crystal; symmetry; system; theory; mean atomic volume [Å^3/atom]; measured
SnSiTe; P4/nmm, tetragonal; +0.8% biaxial strain in the (001) plane; rVV10; 27; -
Li4AgCuBi2; R3m; -; PBE; 19; -
zinc-blende indium phosphide; -; -; r²SCAN; 26; volume 25.03 Å³/atom (diffraction)
RuTiCN; P63mc; at 6 GPa; r²SCAN; 10; -
lead indium niobate; Amm2, orthorhombic; -; r²SCAN; 15; -
ZrTa4C5; R-3m, rhombohedral; -1% biaxial strain in the (0001) plane; PBE; 11; -
GeTi3O8; P3, trigonal; -; RPBE; 22; -
h-boron nitride; P63/mmc, hexagonal; +3% biaxial strain in the (0001) plane; rev-vdW-DF2; 10; unstrained BN (P63/mmc): volume 9.04 Å³/atom (diffraction)
β-bismuth monoiodide; -; -0.5% biaxial strain in the (100) plane; r²SCAN+D3(BJ); 41; unstrained BiI (C2/m): volume 39.78 Å³/atom (diffraction)
TiO2; P3221; -; Buckingham (force field); 21; TiO2 (P42/mnm): volume 10.38 Å³/atom (diffraction)
BeZnSeTe; P3m1, trigonal; -; PBEsol; 22; -
BST50; R3m, rhombohedral; -; PBEsol; 12; -
rock-salt ZrN; Fm-3m; -; PET-MAD-S 1.6 (machine-learned potential); 12; volume 11.99 Å³/atom (diffraction)
MgHg4S5; I-4, tetragonal; -1.5% uniaxial strain along [110]; PET-MAD-S 1.6+D3(BJ) (machine-learned potential); 25; -
Y2NP; R-3m; +1.6% uniaxial strain along [1-100]; PET-OMAD-S (machine-learned potential); 18; -
HgInAlTe4; I-4, tetragonal; -; MACE-MPA-0 (machine-learned potential); 35; -
Mg2AsI; R3m, rhombohedral; -; PBEsol; 31; -
HfZr2TiO8; C222; -; PW91; 14; -
Al2PAs; P3m1, trigonal; -; r²SCAN+rVV10; 22; -
PbZnTe2; P-6m2, hexagonal; -; LDA; 37; -
Hf2TiSiO8; I-4m2, tetragonal; -; SevenNet-0 (machine-learned potential); 12; -
Ba2TiSnO6; Fm-3m, cubic; -1.2% biaxial strain in the (001) plane; PBEsol; 13; -
Ag2Cu3InSn2; Pm, monoclinic; +1% uniaxial strain along [010]; MACE-MPA-0 (machine-learned potential); 19; -
CdHgSTe; P3m1, trigonal; +2.4% uniaxial strain along [0001]; Stillinger-Weber (force field); 29; -